Calculated properties

With HSE06, we obtain for monoclinic Rb2GeS3 (C2/m, monoclinic) a calculated direct band gap of 3.48 eV. Calculations on monoclinic MgBaB2O5 (C2, monoclinic) with HSE06 yield a calculated direct band gap of 6.64 eV. With HSE06, we obtain for tetragonal GaCuGe2P4 (P-42c, tetragonal) a calculated direct band gap of 1.13 eV. Calculations on monoclinic AlInTe3 (Cc, monoclinic) with HSE06 yield a calculated direct band gap of 1.84 eV and a bandgap calculated with spin–orbit coupling (SOC) of 1.61 eV. With HSE06, we obtain for Li2CaSn (Fm-3m) a calculated direct band gap of 0.26 eV, a D_calc of 3.46 g/cc and an energy above the convex hull of competing phases of -55 meV per atom. Calculations on monoclinic ScBaBr5 (C2/c, monoclinic) with HSE06 yield a calculated direct band gap of 3.80 eV. With PBE0, we obtain for wurtzite BP (P63mc) a calculated direct band gap of 4.31 eV and a D_calc of 3.00 g/cc. Experiment gives BP (F-43m) a smallest direct gap of 4.25 eV (film, photo- and electroreflectance). Experiment gives BP (sphalerite, F-43m) a density of 2.97 g/cm³ (theoretical (X-ray) density). Calculations on monoclinic ZrSe3 (P21/m, monoclinic) with HSE06+D3 yield a calculated direct band gap of 1.08 eV, a D_calc of 6.07 g/cc and an energy above the convex hull of competing phases of -102 meV per atom. Calculations on rhombohedral Tl3AsSe3 (R3m, rhombohedral) with HSE06 yield a calculated direct band gap of 1.02 eV and a bandgap calculated with spin–orbit coupling (SOC) of 0.92 eV. Measurements on Tl3AsSe3 (R3m) find a band gap of 1.3 eV. Calculations on tetragonal TiHfPb2O6 (I4mm, tetragonal) with HSE06 yield a calculated direct band gap of 3.90 eV, a D_calc of 9.14 g/cc and an energy above the convex hull of competing phases of 40 meV per atom. With HSE06, we obtain for monoclinic ZrNa2Cl6 a calculated direct band gap of 4.94 eV. With r²SCAN, we obtain for Nb2O5 (Amm2) a calculated direct band gap of 3.49 eV. In the lab, Nb2O5 (orthorhombic, Pbam) shows a band gap of 3.5 eV.